Fe₁₃Co₃ (P4/mmm) | DFT (r2SCAN) | volume 11.5 Å³ per atom
CoPdAs4 (P21/c) | DFT (r2SCAN) | volume 16.8 Å³ per atom
Mn₄C (Pm3̄m) | DFT (r2SCAN) | volume 12.8 Å³ per atom
AlTi₂O₅ (C2/m) | DFT (r2SCAN) | volume 10.8 Å³ per atom
CaNi₃Zn₂ (P6/mmm) | r2SCAN+rVV10 | volume 14.4 Å³ per atom
La₆FeSn₂ (P6̄2m) | DFT (r2SCAN) | volume 31.8 Å³ per atom
monoclinic HfO2 (P21/c) | DFT (r2SCAN) | volume 11.5 Å³ per atom; vs expt.: volume 11.53 Å³/atom (diffraction)
YInTe2 (R-3m) | hybrid DFT (HSE06) | volume 34.2 Å³ per atom
BaMn₂O(PO₄)₂ (C2) | r2SCAN+U | volume 13.3 Å³ per atom
Cu₂ZnSiTe₂S₂ (C2) | DFT (r2SCAN) | volume 21.9 Å³ per atom
Nb₅Te₄ (I4/m) | DFT (r2SCAN) | volume 22.2 Å³ per atom; vs expt.: volume 21.63 Å³/atom (diffraction)
beta-LiAl (Fd-3m) | DFT (r2SCAN) | volume 15.9 Å³ per atom